Simulation summary

Calculations on MnTaNb2S6 (Cmcm) with r2SCAN+rVV10 yield a net spin moment of 0.0 Bohr magnetons per atom. With r²SCAN, we obtain for ScAuO (R-3m, rhombohedral) a calculated VBM–CBM gap of 0.7 eV. Calculations on VSc2LiN4 (C2/m, monoclinic) (spin-unpolarized) with r²SCAN yield a mass density of 3.66 g/cc and an E_coh of 5.60 eV atom⁻¹. With r²SCAN, we obtain for BaSbTe3 (P21/c, monoclinic) a volume of 37 Å³/atom. As measured, BaSbTe3 (P212121) has a volume of 35.51 Å³/atom (diffraction). With r²SCAN, we obtain for the (1 0 3) surface plane of AlBeRh2 (P4/mmm, tetragonal) a surface energy σ of 2.6 J/m^2. With r2SCAN+U, we obtain for CrMgP4O12 (C2/c, monoclinic) (remark: the magnetic order is undecided) a net spin moment of 0.2 Bohr magnetons per atom. Calculations on Ti3InN5 (Cmcm, orthorhombic) with r²SCAN yield a net spin moment of 0.0 Bohr magnetons per atom. Calculations on FeAgF5 (C2/m, monoclinic) with HSE06 yield a calculated Eg^dir of 3.10 eV, a mass density of 4.14 g/cc and a decomposition energy (negative if stable) of 3 meV atom⁻¹. With r²SCAN, we obtain for Al13Mn2 (P-1, triclinic) a net spin moment of 0.0 Bohr magnetons per atom. With r2SCAN+rVV10, we obtain for MoO2F2 (P63, hexagonal) a mass density of 3.41 g/cc, a decomposition energy (negative if stable) of 38 meV atom⁻¹ and an E_coh of 5.11 eV atom⁻¹. Measurements on MoO2F2 (phase not stated) find a density of 3.494 g/cm³ (298 K). Calculations on ZnCo4Fe3 (P4/mbm, tetragonal) with r²SCAN yield a largest atom-resolved magnetic moment of 3.01 μ_B, a Js of 1.91 T, a Fermi-level spin polarization magnitude of 17 % and a magnetic energy difference ΔE = E_other − EFM (lowest-energy other order) of 184 meV per magnetic atom. Calculations on CrMo2B2 (P4/mbm, tetragonal) with r²SCAN yield a modulus of rigidity of 199 GPa and a tensile modulus of 484 GPa. Calculations on InAuZr (F-43m, cubic) with the relaxation of a second structure type (r2SCAN) yield a calculated Kohn–Sham gap of the ZrBeSi-type polymorph relative to the original structure of -0.60 eV and a volume change on transformation to the ZrBeSi-type structure of -10.6 %. Calculations on CoFeSi (F-43m, cubic) with r²SCAN yield a modulus of rigidity of 78 GPa and a tensile modulus of 205 GPa. With r²SCAN, we obtain for TcHfO4 (P2/c, monoclinic) a modulus of rigidity of 84 GPa and a tensile modulus of 224 GPa. Calculations on Hg2MnF6 (P-1) with r2SCAN+U+rVV10 yield a net spin moment of 0.0 Bohr magnetons per atom.